Mn$_3$Ir in P6$_3$/mmc, No. 194 / DFT-r2SCAN / lowest optical phonon at the zone centre (negative if imaginary): -75.47 cm⁻¹
Cu$_2$NiSn in F-43m, No. 216, at 5 gigapascals / DFT-PBE / lattice constant a: 6.000 Å / density: 9.364 g/cm³ / mean distance to the nearest neighbour: 2.598 Å / shortest distance from Ni to its first shell of neighbours: 2.598 Å / longest distance from Ni to its first shell of neighbours: 2.598 Å / change in volume: -3.485 %
W2MoO9 in Cmmm, +0.5% biaxial strain in the (001) plane / DFT-PBE / longest distance from Mo to its first shell of neighbours: 1.920 Å / strain normal to the (001) plane: -0.059 %
CrNbO$_4$ (chromium niobate) in Cmmm, No. 65 / DFT-PBE / density of states within about 0.2 eV of the Fermi level: 0.152 states/eV per atom / spin polarisation near the Fermi level: 94.15 % / largest spin moment on one atom: 2.735 μB
Ga$_6$PAs$_5$ in Cm, No. 8, -2.25% (001) biaxial strain / DFT-PBE / mean electron effective mass: 0.04 electron masses
MoCrO$_4$ in Cmm2, No. 35 / MACE-MPA-0 (machine-learned potential) (remark: doubtful: it relaxed to a cell whose proportions differ from the given one's by over 8%) / volume: 11.2 Å³ per atom
TlAuP$_2$ in R3m, No. 160 / DFT-PBEsol / density of states within about 0.2 eV of the Fermi level: 0.605 states/eV per atom / mean Fermi velocity: 5.959 10⁵ m/s
KBa$_2$Nb$_3$O$_9$ in P-3m1, No. 164 / MACE-MPA-0 (machine-learned potential) / formation energy: -2.83 eV per atom
LiCo$_6$P$_4$ in P-6m2, No. 187, -2% (11-20) biaxial strain / DFT-PBE / density of states within about 0.4 eV of the Fermi level: 0.580 states/eV per atom / mean in-plane stress, positive in tension: -7.814 GPa
SnPbSi$_2$Ge$_4$ in I-4, No. 82, -2% (001) biaxial strain / DFT-r2SCAN / energy relative to the unstrained cell: 7.729 meV/atom / mean in-plane stress, positive in tension: -2.434 GPa
SrFe$_2$PbO$_6$ in P4/mmm, No. 123 / PET-OMat-S (machine-learned potential) / bulk modulus: 128 GPa
AgBSe$_2$ in Cm, No. 8, at 5 gigapascals / DFT-PBEsol / volume: 18.0 Å³ per atom
Li$_2$HfMoO$_6$ in R3, No. 146, under uniaxial strain of -0.5% in the [0001] direction / PET-OMat-S (machine-learned potential) / volume: 10.8 Å³ per atom
RuCo in Pm-3m / DFT-PBEsol / volume: 12.0 Å³ per atom
hexagonal tungsten carbide, -4.5% biaxial (0001) strain at constant perpendicular cell length / DFT-PBEsol / density of states within about 0.2 eV of the Fermi level: 0.128 states/eV per atom / energy relative to the unstrained cell: 145.5 meV/atom / mean in-plane stress, positive in tension: -55.67 GPa
MnBi2Te4 in R-3m, +3% uniaxial strain along [11-20] / PBE+D3(BJ) (remark: not the ground state) / lattice constant c: 39.93 Å / density: 7.566 g/cm³ / mean distance to the nearest neighbour: 2.960 Å / shortest distance from Mn to its first shell of neighbours: 2.865 Å / longest distance from Mn to its first shell of neighbours: 2.921 Å / mean transverse strain: -0.986 % [experiment: unstrained MnBi2Te4 (R-3m): a = 4.334, c = 40.91 Å (diffraction)]
SnPt2S6 in P-31m, +2% biaxial strain in the (0001) plane, other dimensions held / PBE+D3(BJ) / lowest optical phonon at the zone centre (negative if imaginary): 84.12 cm⁻¹
NaLiTa$_2$Se$_6$ in R3, No. 146 / DFT-r2SCAN / calculated smallest direct gap: 0.896 eV
RbLaAu$_4$O$_8$ in I-4, No. 82, -1.2% (001) biaxial strain / WC (remark: doubtful: the k-points may have missed a band edge, or a crossing of bands) / mean electron effective mass: 1.44 electron masses
NiPS3, sheet / optB88-vdW (remark: doubtful) / density of states within about 0.2 eV of the Fermi level: 0.723 states/eV per atom
TiHfC$_2$ in P4/mmm, No. 123 / DFT-PBE / resistivity times mean free path, ρλ (in the basal plane): 26.09 10⁻¹⁶ Ω m² / resistivity times mean free path, ρλ (along c): 24.32 10⁻¹⁶ Ω m² / Poisson's ratio (Hill average): 0.203 / longitudinal speed of sound in a polycrystal: 7.243 km/s / transverse speed of sound in a polycrystal: 4.421 km/s / elastic Debye temperature: 644.5 K
cubic SrTiO3 in Pm-3m / revTPSS / volume: 12.1 Å³ per atom [experiment: volume 11.91 Å³/atom (diffraction)]
defect chalcopyrite mercury thiogallate / DFT-PBEsol / hole mass (harmonic mean over directions): 0.377 m_e
ScAl5N6 in R3 / DFT (LDA) / volume: 10.8 Å³ per atom